Simulation summary

orthorhombic O5 Ru1 V1 (Pnma, No. 62) by r2SCAN+rVV10 -> formation energy -1.74 eV/atom
Pt2MnIn (I4/mmm) by r²SCAN -> formation energy -0.64 eV/atom
monoclinic Ba1 Fe2 Ge1 Se6 (C2/c, No. 15) by r²SCAN -> formation energy -0.74 eV/atom
hexagonal Ta4 Zn3 (P6/mmm, No. 191), spin-restricted by r²SCAN -> formation energy -0.13 eV/atom
Mo2CoSn (Pnma) by r²SCAN -> formation energy 0.09 eV/atom
orthorhombic Cu1 Li2 O4 V1 (Pna21, No. 33) by r2SCAN+U -> formation energy -2.10 eV/atom
monoclinic Mo9 Si1 (C2/m, No. 12) by r²SCAN -> formation energy -0.07 eV/atom
NiMnS2 (P-6m2) by r2SCAN+rVV10 -> formation energy -0.80 eV/atom
rhombohedral Al1 Ca3 Sb4 Sc1 (R3c, No. 161), spin-restricted by r²SCAN -> formation energy -0.99 eV/atom
orthorhombic CaV2O6 (calcium metavanadate) (Pbcn, No. 60) by r2SCAN+rVV10 -> formation energy -2.87 eV/atom; vs experiment: CaV2O6 (C2/m): formation enthalpy = -2329.3 kJ/mol (single crystal, 298 K)
tetragonal Ni1 Si2 Tc1 (P4/mmm, No. 123) by r²SCAN -> formation energy -0.46 eV/atom
cubic aluminium trifluoride by r2SCAN+rVV10 -> formation energy -3.89 eV/atom; vs experiment: AlF3 (R-3c): formation enthalpy = -1510 kJ/mol (298 K, Kubaschewski thermochemical tables)
orthorhombic Al4 As4 Ca1 S1 (Amm2, No. 38) by r²SCAN -> formation energy -0.91 eV/atom
trigonal S1 Sb3 Te2 (P-3m1, No. 164) by vdW-DF3-opt2 -> formation energy -0.15 eV/atom
monoclinic Cd3 Na2 S4 Se2 (C2, No. 5) by r2SCAN+rVV10 -> formation energy -0.72 eV/atom
rhombohedral Ga1 In1 O6 V2 (R3, No. 146) by r2SCAN+U -> formation energy -2.24 eV/atom
monoclinic B1 In2 (P21/m, No. 11) by GGA-PBEsol -> formation energy 0.06 eV/atom
Sc4ZrN2 (Cmc21) by r²SCAN -> formation energy -1.12 eV/atom
orthorhombic Al2 O6 Ru1 (Pbcn, No. 60) by r²SCAN -> formation energy -2.19 eV/atom
orthorhombic Pd1 Si3 (Cmc21, No. 36) by r²SCAN -> formation energy -0.20 eV/atom
rhombohedral B6 Se1 (R-3m, No. 166) by r²SCAN -> formation energy -0.10 eV/atom
rhombohedral Ni3 O5 Si1 (R-3, No. 148) by r2SCAN+U -> formation energy -1.72 eV/atom
Mn2TaGa (P4/mmm) by r²SCAN -> formation energy -0.12 eV/atom
monoclinic FeO (iron monoxide) (C2/c, No. 15) by r2SCAN+U -> formation energy -1.35 eV/atom; vs experiment: FeO (Fm-3m): formation enthalpy = -272 kJ/mol